First-principles data

| Compound | Space group | Case | Functional | Remark | Volume [Å³ per atom] | measured |
|---|---|---|---|---|---|---|
| Mg3CoF8 | Cmmm | -1% biaxial strain in the (100) plane | MACE-MPA-0 (machine-learned potential) | - | 11.5 | - |
| CaAl2HfO6 | R32 | - | r2SCAN+rVV10 | - | 9.7 | - |
| AlB3N2P2 | P3m1 | - | PBE+D3(BJ) | - | 9.7 | - |
| NaBiS2 | P4/mmm | - | PET-OMat-S (machine-learned potential) | - | 23.3 | - |
| ScTaO2 | Pnnm | ε_biax = +0.5% in the (100) plane | MACE-MPA-0 (machine-learned potential) | doubtful: it relaxed to a cell whose proportions differ from the given one's by over 8% | 11.6 | - |
| Ca2FeTaO6 | P21/m | - | PBE+U | - | 12.0 | - |
| Mo2Se3Te | Imm2 | - | MACE-MPA-0+D3(BJ) (machine-learned potential) | - | 21.4 | - |
| PbTe | Cmcm | - | GFN1-xTB (tight binding) | - | 30.2 | PbTe (Fm-3m): volume 33.60 Å³/atom (diffraction) |
| BaCaSn2O6 | P4/mmm | - | DFT (r2SCAN) | - | 13.6 | - |
| Y11Ni4In9 | Cmmm | - | DFT (PBE) | - | 23.9 | - |
| ZnHgSSe | R3m | ε_biax = -0.5% in the (0001) plane | Stillinger-Weber (force field) | - | 23.9 | - |
| AlB5As6 | Amm2 | - | DFT (LDA) | - | 18.6 | - |
| ScLiH2F2 | R3m | - | SevenNet-l3i5+D3(BJ) (machine-learned potential) | - | 10.4 | - |
| Cu2AuBi | F-43m | - | DFT (PBE) | - | 18.5 | - |
| HfTiN2 | P4/mmm | - | DFT (PBE) | - | 10.7 | - |
| NbMoSe2Te2 | P2/m | - | DFT (LDA) | doubtful: it relaxed to a cell whose proportions differ from the given one's by over 8% | 22.7 | - |